- BaB6 (Pm-3m), -3.6% biaxial strain in the (110) plane: DFT (PBE) softest optical mode frequency at q = 0 (negative if unstable) 176.7 1/cm
- K3NaTe2O6 (P-3), -1.2% biaxial strain in the (0001) plane: DFT (PBEsol) lattice parameter a 6.024 Å, unit-cell parameter c 6.736 Å, mass density 3.855 g/cc, avg. NN distance r_NN 2.128 Å, shortest Te–neighbor distance in the first coordination shell 1.868 Å, longest Te–neighbour distance in the first coordination sphere 1.868 Å
- PbCaVO4 (#107): r²SCAN+rVV10 total magnetic moment per atom 0.14 Bohr magnetons per atom
- SnIn2Se4, freestanding sheet: DFT (PBE) (remark: doubtful) work function Φ 5.07 eV
- As2Se3, freestanding sheet: DFT (PBEsol) (remark: without LO-TO splitting) highest Γ-point phonon frequency 289 1/cm
- RhCo11 (#25), at 5 GPa: DFT (PBEsol) mean atomic volume 10.5 Å3/atom
- SnO (#31): rev-vdW-DF2 mean atomic volume 20.2 Å3/atom; vs measured: SnO (P4/nmm): volume 18.13 Å³/atom (296 K, diffraction)
- Al2Hf2O7 (#12): vdW-DF-C09 theoretical electronic band gap 3.23 eV
- YAg2ScH8 (I-4): PET-MAD-S 1.6 (machine-learned potential) (remark: without LO-TO splitting) highest Γ-point phonon frequency 1347 1/cm
- ordered Si0.5Ge0.5 (#119): PET-OMAD-S (machine-learned potential) (remark: without LO-TO splitting) highest Γ-point phonon frequency 467 1/cm; vs measured: Si0.5Ge0.5 (diamond-type random alloy, Fd-3m): highest zone-centre phonon 490 cm⁻¹ (film, 300 K, Raman scattering)
- HfSnSe4, freestanding sheet: DFT (PBE) lattice parameter a 3.753 Å, lattice parameter b 6.774 Å, avg. NN distance r_NN 2.704 Å, thickness d from the bottommost to the topmost atom 3.192 Å, shortest Se–neighbor distance in the first coordination shell 2.688 Å, longest Se–neighbour distance in the first coordination sphere 2.809 Å
- LiNiZr2F11 (#12): DFT (r2SCAN) largest local magnetic moment (spin contribution) 1.790 μB
- ordered GaSe0.5S0.5 (#186): PET-OMat-S+D3(BJ) (machine-learned potential) (remark: without LO-TO splitting) highest Γ-point phonon frequency 331 1/cm; vs measured: GaSe0.5S0.5 (alloy, layered hexagonal, P63/mmc): highest zone-centre phonon 340 cm⁻¹ (Raman spectroscopy)
- AlGa2P2As (#119): DFT (PBE) harmonic mean of the directional hole effective masses 0.195 mₑ, Voigt–Reuss–Hill shear modulus 46.14 GPa, E_VRH 114.1 GPa, c11 144.6 GPa, c12 24.40 GPa
- ZrSe (P63/mmc): DFT (PBEsol) near-Fermi-level density of states (DOS, window half-width ≈ 0.2 eV) 0.340 states/eV per atom, Fermi velocity averaged over the Fermi surface 4.364 10⁵ m/s
- 3C-SiC (F-43m): PBE0@PBE theoretical E_g^dir 6.393 eV; vs measured: smallest direct gap 6.0 eV (3C, 298 K)
- LiPbAs (#131): DFT (PBEsol) formation energy -0.17 eV/atom
- LiPtAgGa (F-43m): DFT (LDA) formation energy -0.45 eV/atom
- Mo4FeNiB4 (#12): DFT (PBEsol) mean distance d_avg of the 15 nearest atoms from the Mo site 2.604 Å
- CaCu2O2 (#141): DFT (LDA) theoretical electronic band gap 1.27 eV
- Co2MoVP4 (#187), uniaxially strained by +3% along [0001]: DFT (PBE) mean atomic volume 13.2 Å3/atom
- rock salt ZrN (#225): r²SCAN+rVV10 (remark: doubtful) Fermi velocity averaged over the Fermi surface 10.33 10⁵ m/s
- Au3Zn2 (#166): DFT (r2SCAN) (remark: doubtful) near-Fermi-level density of states (DOS, window half-width ≈ 0.2 eV) 0.275 states/eV per atom
- WS2, sheet, -1.5% biaxial strain in its plane: GFN1-xTB (tight binding) theoretical E_g^dir 2.437 eV
- RuMn2Pd (P4/mmm): DFT (PBE) total magnetic moment per atom 0.00 Bohr magnetons per atom
- TlGa2AlP4 (#6): PET-OMat-S (machine-learned potential) mean atomic volume 22.5 Å3/atom
- TaRu2IrO8 (#44), at 10 GPa: DFT (r2SCAN) mean atomic volume 10.5 Å3/atom
- Sc2GaAl3N6 (P3m1): GW (G₀W₀@PBE) theoretical E_g^dir 3.259 eV
- Ta3NbTi2C6 (#6), +0.75% (001) biaxial strain: SevenNet-l3i5 (machine-learned potential) E(ε) − E(0) 1.933 meV per atom, mean biaxial stress (tension positive) 3.736 GPa
- B-Ta2O5 (#15), +2.25% (010) biaxial strain: PET-MAD-S 1.6 (machine-learned potential) E(ε) − E(0) 9.604 meV per atom, mean biaxial stress (tension positive) 5.687 GPa
- GeSnSe4, sheet, +1.6% biaxial strain in its plane: PET-OMAD-S (machine-learned potential) E(ε) − E(0) 5.311 meV per atom, mean in-plane 2D stress (positive = tensile) 1.287 N/m
- L12 MnNi3 (Pm-3m): MEAM (force field) mean atomic volume 11.3 Å3/atom; vs measured: volume 11.60 Å³/atom (diffraction)